First-principles data

formula  symmetry  system  measured  method  remark  result
trigonal ordered Mg0.25Cd0.75Te  P3m1  -  -  HSE06  -  volume 35.0 Å³/atom
trigonal CoSrO6Br  P312  under uniaxial strain of +0.5% in the [0001] direction  -  r2SCAN  -  lowest optical phonon at the zone centre (negative if imaginary) 124.5 cm⁻¹; mean electronic relative permittivity 5.090; long-wavelength refractive index (mean over directions) 2.256
rhombohedral Pb2Ge3  R-3m  in the unit cell of Sn2Ge3  -  HSE06  -  computed band gap 0.00 eV
Ba6Te2S3Se  C2  -  -  r2SCAN  doubtful  mean electron effective mass 0.43 m_e
orthorhombic H2HgNCl  Pmma  under uniaxial strain of -1% in the [010] direction  -  r2SCAN+rVV10  -  energy relative to the unstrained cell 0.100 meV/atom; uniaxial stress, positive in tension -0.170 GPa
monoclinic SnMgO3  P21/m  under biaxial strain of +3% in the (001) plane, other dimensions fixed  -  MACE-MPA-0+D3(BJ) (machine-learned potential)  -  lowest optical phonon at the zone centre (negative if imaginary) 91.77 cm⁻¹
rhombohedral BiLaBa2O6  R-3  -  BiLaBa2O6 (monoclinic double perovskite, C2/m): optical gap 1.77 eV (powder, diffuse reflectance)  PBEsol  -  computed smallest direct gap 2.299 eV
orthorhombic Tl2Ba2O5  Ima2  -  -  PBEsol  -  lowest optical phonon at the zone centre (negative if imaginary) -202.0 cm⁻¹
monoclinic SnHgCu2Se2STe  Cm  -  -  r2SCAN+SOC  -  density of states within about 0.4 eV of the Fermi level 0.113 states/eV per atom; energy of mixing from Cu2HgSnSe3Te and Cu2HgSnS3Te in the Cm structure -3.695 meV/atom
trigonal Mg5CaP4  P-3m1  -  -  SG4  -  formation energy -0.76 eV/atom
La2YInN  P4/mmm  -  -  PET-OMAD-S (machine-learned potential)  -  formation energy -0.92 eV/atom
orthorhombic AlYO3  Pnma  -  AlYO3 (P63/mmc): volume 12.34 Å³/atom (diffraction)  PBEsol  -  volume 10.1 Å³/atom
Co3InN  Pm-3m  -  -  HSE06  -  net magnetic moment 0.64 μB/atom
hexagonal LuSH  P-6m2  -  -  r2SCAN  -  volume 14.0 Å³/atom
rhombohedral Al3Ga2P3As2  R3m  +1% (0001) biaxial strain  -  r2SCAN  -  energy relative to the unstrained cell 2.499 meV/atom; mean in-plane stress, positive in tension 1.844 GPa
tetragonal PbMgCs2Se4  I-42m  -  -  HSE06  -  lattice constant a 8.780 Å; lattice constant c 7.169 Å; density 4.887 g/cm³; mean distance to the nearest neighbour 2.874 Å; mean distance from Se to its 2 nearest neighbours 2.642 Å
Nb4Ti3Mo2  P-3m1  -  -  r2SCAN  -  volume 17.0 Å³/atom
monoclinic Sc2Sr2O5  C2/m  -  -  PBEsol  -  lowest optical phonon at the zone centre (negative if imaginary) 100.7 cm⁻¹; mean electronic relative permittivity 4.075; long-wavelength refractive index (mean over directions) 2.019
orthorhombic WNbZr  Imma  -  -  PBEsol+DMFT  -  largest lasting moment of a d shell in the paramagnet 0.072 μB; largest instantaneous moment of a d shell 1.736 μB; mass enhancement of the quasiparticles 1.038
tetragonal ordered In0.5Al0.5Sb  P-4m2  P = 3 GPa  -  HSE06  -  computed band gap 1.43 eV
BaMg2O3  Immm  -  -  MS1  -  computed band gap 3.72 eV
hexagonal Ga2O3  P63/mmc  -  Ga2O3 (C2/m): volume 10.44 Å³/atom (273 K, diffraction)  SCAN+rVV10  -  volume 10.2 Å³/atom
orthorhombic Ga2Al2P2AsSb  Pmm2  -  -  HISS  -  lowest optical phonon at the zone centre (negative if imaginary) 79.62 cm⁻¹
tetragonal InNaSe2  I-42d  in the unit cell of NaGaSe2  -  r2SCAN  -  computed smallest direct gap 2.153 eV
Zn7S4Se3  R3m  -  -  LDA  -  formation energy -0.82 eV/atom
Ga2BN2P  Imm2  +1% uniaxial strain along [001]  -  PET-MAD-S 1.6 (machine-learned potential)  -  energy relative to the unstrained cell 0.837 meV/atom; uniaxial stress, positive in tension 2.379 GPa
rhombohedral TiLi2Cl6  R-3  -  -  HSE06+D3  without LO-TO splitting  highest zone-center phonon frequency 392 cm-1
hexagonal SnLu4C2Sb  P-6m2  -  -  r2SCAN  -  volume 20.3 Å³/atom
cubic SnPdTe  F-43m  -  -  PBEsol  -  density 8.197 g/cm³; mean distance to the nearest neighbour 2.852 Å; lattice constant a 6.587 Å; mean distance from the Sn site to its 4 nearest neighbours 2.852 Å
orthorhombic GaZn2Rh6Hf3  Immm  P = 10 GPa  -  PBEsol  -  density of states within about 0.4 eV of the Fermi level 0.425 states/eV per atom
Hf2Ti2C  P-3m1  -  -  r2SCAN  without LO-TO splitting  highest zone-center phonon frequency 578 cm-1
monoclinic Al4GaP2N3  C2  -  -  PBEsol+D3(BJ)  -  mean electron effective mass 0.32 m_e